Computed values

Ta (Im-3m), (110) surface, 9.3 Å film by DFT-r2SCAN -> work function φ 4.9 eV [measured: work function 4.8 eV (bcc, (110) face)]
TaAs$_2$ (tantalum diarsenide) (C2/m, no. 12), (100) surface plane, 12.3 Å slab by DFT-PBEsol -> work function φ 4.8 eV
TiSi (titanium monosilicide) (Cmmm, no. 65), (100) surface plane, 9.1 Å slab by DFT-PBE -> work function φ 3.9 eV
hcp hafnium (10$\bar{1}$0) surface, 8.2 Å slab by revPBE -> work function φ 3.8 eV [measured: Hf (P63/mmc): work function 3.65 eV]